Calculated properties

We ran MACE-MPA-0 (machine-learned potential) on Y5Ge2O12 [C2/m, #12] (uniaxial [100] strain of -2.4%) and found that its cell volume per atom is 13.2 Å³/atom.
When Sn7Ge5Si2 [Cm] is calculated with GFN1-xTB (tight binding), the cell volume per atom is 28.0 Å³/atom.
When Ag2HfSe3 [C2/m] is calculated with DFT (PBEsol), the cell volume per atom is 22.6 Å³/atom.
When MoIr3Al2 [P4/mmm, #123] is calculated with PET-MAD-S 1.6 (machine-learned potential), the cell volume per atom is 14.0 Å³/atom.
When Au5LaS4 [P-1] is calculated with DFT (PBEsol), the cell volume per atom is 22.1 Å³/atom.
When Nb3Ru5Cu4 [Pmmm, #47] is calculated with DFT (PBEsol), the cell volume per atom is 13.6 Å³/atom.
When X2 phase Y2SiO5 is calculated with DFT (PBEsol), the cell volume per atom is 13.2 Å³/atom. Experiment gives it a volume of 13.32 Å³/atom (diffraction).
When ZnNbVO6 [Cm, #8] (uniaxial [100] strain of +2%) is calculated with hybrid DFT (HSE06), the cell volume per atom is 11.8 Å³/atom.
We ran SevenNet-0 (machine-learned potential) on BeMnSe2 [I-42d] and found that its cell volume per atom is 20.8 Å³/atom.
We ran DFT (PBEsol) on RuAgF6 [P-31c] (at 20 GPa) and found that its cell volume per atom is 10.7 Å³/atom.
We ran DFT (r2SCAN) on KCdGeO3F [P-6m2, #187] and found that its cell volume per atom is 17.2 Å³/atom.
When In6AlSb7 [R3m, #160] (uniaxial [0001] strain of +2%) is calculated with PET-OMAD-S (machine-learned potential), the cell volume per atom is 34.1 Å³/atom.
When Ga6PAs5 [Cm, #8] ((010)-plane biaxial strain: -1%) is calculated with DFT (PBEsol), the cell volume per atom is 21.9 Å³/atom.
We ran DFT (PBEsol) on VRh7 [P-6m2, #187] and found that its cell volume per atom is 13.4 Å³/atom.
When Y3C2 [R-3m] (at 5 GPa) is calculated with DFT (r2SCAN), the cell volume per atom is 19.9 Å³/atom.
When fcc Ar [Fm-3m] is calculated with SCAN+rVV10, the cell volume per atom is 32.9 Å³/atom.
When C7H5Br2NO2 [P-1, #2] (uniaxial [001] strain of -1%) is calculated with r2SCAN+rVV10, the cell volume per atom is 11.8 Å³/atom. As measured, unstrained C7H5Br2NO2 (P-1) has a volume of 12.35 Å³/atom (293 K, diffraction).
We ran SevenNet-0 (machine-learned potential) on TiRh4ZnCdAl [P4mm, #99] and found that its cell volume per atom is 14.8 Å³/atom.
We ran r2SCAN+D3(BJ) on BaPdCl6 [R-3m, #166] (remark: doubtful) and found that its cell volume per atom is 25.1 Å³/atom.
When Ti2CdI4 [C2/m, #12] is calculated with DFT (r2SCAN), the cell volume per atom is 35.6 Å³/atom.
We ran TM on Au4Ag2In3 [C2/m, #12] (remark: doubtful: it relaxed to a cell whose proportions differ from the given one's by over 8%) and found that its cell volume per atom is 18.8 Å³/atom.
We ran DFT (PBEsol) on Ni3Cu2Ga [Cmmm, #65] and found that its cell volume per atom is 11.1 Å³/atom.
When SbNiF6 [R-3] (at 3 GPa) is calculated with DFT (PBEsol), the cell volume per atom is 12.6 Å³/atom.
When Ca5Au2 [C2/c, #15] (uniaxial [010] strain of -3.6%) is calculated with PET-OMAD-S (machine-learned potential), the cell volume per atom is 30.1 Å³/atom. In experiments on unstrained Ca5Au2 (C2/c), the volume is 31.50 Å³/atom (diffraction).
When Sr6TaSe8 [Fm-3m, #225] is calculated with DFT-LDA, the cell volume per atom is 29.2 Å³/atom.
When CdAl4Sb4Se [R3m, #160] is calculated with DFT (r2SCAN), the cell volume per atom is 29.4 Å³/atom.
We ran DFT-LDA on 1T-TiSeS [P3m1] and found that its cell volume per atom is 18.5 Å³/atom.
When hexagonal Ni3N is calculated with DFT (r2SCAN), the cell volume per atom is 9.6 Å³/atom.
When C16H12Se2 [P21] is calculated with HSE06+D3, the cell volume per atom is 11.1 Å³/atom.
We ran DFT (PBEsol) on Na2HgSnSSe3 [Cm, #8] and found that its cell volume per atom is 26.7 Å³/atom.
When ScPtCuAl [F-43m, #216] is calculated with r2SCAN+D3(BJ)-ATM, the cell volume per atom is 15.2 Å³/atom.
We ran r2SCAN+D3(BJ) on rhombohedral Zn2GeO4 and found that its cell volume per atom is 13.2 Å³/atom. In the lab, Zn2GeO4 (R-3) shows a volume of 13.41 Å³/atom (diffraction).